First-principles data

1. Ga2SbP (No. 122): r²SCAN lattice thermal conductivity along a at 300 K by the Boltzmann equation in r2SCAN 28.56 W/(m K), lattice thermal conductivity along b at 300 K by the Boltzmann equation in r2SCAN 28.56 W/(m K), lattice thermal conductivity along c at 300 K by the Boltzmann equation in r2SCAN 25.44 W/(m K), free path beyond which half of the heat is carried at 300 K by the Boltzmann equation in r2SCAN 295.5 nm, mean lattice thermal conductivity with one isotope of each element at 300 K by the Boltzmann equation in r2SCAN 28.63 W/(m K), share of the heat-carrying phonons' scattering that is by four-phonon collisions at 300 K by the Boltzmann equation in r2SCAN 13.5 %
2. bismuth sulphide (No. 62): DD-RSH-CAM with spin-orbit coupling calculated band gap 1.37 eV [observed: band gap 1.3 eV (orthorhombic)]
3. lithium borocarbide (No. 194): r²SCAN lattice thermal conductivity along a at 300 K by the Boltzmann equation in r2SCAN 129.17 W/(m K), lattice thermal conductivity along b at 300 K by the Boltzmann equation in r2SCAN 129.17 W/(m K), lattice thermal conductivity along c at 300 K by the Boltzmann equation in r2SCAN 27.12 W/(m K), free path beyond which half of the heat is carried at 300 K by the Boltzmann equation in r2SCAN 40.9 nm, mean lattice thermal conductivity with one isotope of each element at 300 K by the Boltzmann equation in r2SCAN 108.05 W/(m K), share of the heat-carrying phonons' scattering that is by four-phonon collisions at 300 K by the Boltzmann equation in r2SCAN 11.0 %
4. HfSiO4 (I41/amd): r²SCAN lattice thermal conductivity along a at 300 K by the Boltzmann equation in r2SCAN 19.37 W/(m K), lattice thermal conductivity along b at 300 K by the Boltzmann equation in r2SCAN 19.37 W/(m K), lattice thermal conductivity along c at 300 K by the Boltzmann equation in r2SCAN 22.23 W/(m K), free path beyond which half of the heat is carried at 300 K by the Boltzmann equation in r2SCAN 88.6 nm, mean lattice thermal conductivity with one isotope of each element at 300 K by the Boltzmann equation in r2SCAN 20.46 W/(m K), share of the heat-carrying phonons' scattering that is by four-phonon collisions at 300 K by the Boltzmann equation in r2SCAN 3.1 % [observed: thermal conductivity 13.3 W/(m K) (polycrystal, 97.6% dense, 303 K, laser flash and hot disk)]
5. Bi8Te3 (R-3m), (01-15) surface: r²SCAN+rVV10 surface energy 0.49 J/m²
6. CaNiP2O7 (No. 2), temperature: 300: Boltzmann equation in PBEsol mean width of the phonons, as a share of their frequency, at 300 K by the Boltzmann equation in PBEsol 3.70 %, share of the lattice thermal conductivity that is tunnelling between modes at 300 K by the Boltzmann equation in PBEsol 27.04 %
7. CaVO2 (No. 166): r²SCAN lowest optical vibration 217 cm⁻¹
8. Rh3Sn4 (No. 12): the bands' velocities (r²SCAN, with PBEsol's spin-orbit correction) plasma energy in r2SCAN, with any correction for spin-orbit coupling 4.64 eV
9. HfCrSi (Pnma): r²SCAN bulk modulus 134 GPa
10. AcHg2In (No. 63): r²SCAN+rVV10 energy of formation -0.51 eV per atom
11. Y4PdZn (F-43m): r²SCAN net moment 0.00 μB per atom
12. ScCoAl (No. 38): r²SCAN density 4.66 g/cm³, energy above competing phases 37 meV/atom, cohesive energy 4.56 eV/atom, states at Fermi level 0.58 per eV per atom
13. K2CuP (No. 63): Boltzmann equation in r²SCAN share of the lattice thermal conductivity that is tunnelling between modes at 300 K by the Boltzmann equation in r2SCAN 10.07 %, ratio of the best direction's lattice thermal conductivity to the worst's at 300 K by the Boltzmann equation in r2SCAN 1.31, lattice thermal conductivity in its worst direction at 300 K by the Boltzmann equation in r2SCAN 1.53 W/(m K), mean width of the phonons, as a share of their frequency, at 300 K by the Boltzmann equation in r2SCAN 3.12 %, mean lattice thermal conductivity in r2SCAN at 300 K 1.76 W/(m K)
14. In3Te2 (No. 164): r²SCAN net moment 0.00 μB per atom
15. 2H-copper aluminum dioxide (No. 194): DD-r²SCANH with spin-orbit coupling calculated band gap 3.96 eV
16. MgZrO3 (R-3): r²SCAN+rVV10 energy of formation -3.41 eV per atom